DFT results

We ran r2SCAN+rVV10 on the (011) face of C7H4OClF (P2_1/c) and found that its surface energy is 0.13 J/m2. When TlNi2S2 (I4/mmm) is calculated with r2SCAN, the volume is 18.4 Å³/atom. Experimentally, TlNi2S2 (I4/mmm) has a volume of 18.36 Å³/atom (diffraction). We ran r2SCAN on Li2ZrN2 (lithium zirconium nitride) (P-3m1) and found that its density is 4.37 g/cm³, its energy above competing phases is -114 meV/atom and its cohesive energy is 5.00 eV/atom. We ran r2SCAN+U on Ba2La2Co4O11 (Pmmm) and found that its volume is 12.8 Å³/atom. We ran r2SCAN+rVV10 on NaLa(CO3)2 (Pmc2_1) and found that its bulk modulus is 50 GPa. When CaAl4 (I4/mmm) is calculated with r2SCAN, the volume is 21.0 Å³/atom. When the (212) surface of Fe13Rh3 (P4/mmm) is calculated with r2SCAN, the surface energy is 2.61 J/m2. When K8Sb2Se (Immm) is calculated with r2SCAN, the shear modulus is 8 GPa and the Young's modulus is 20 GPa.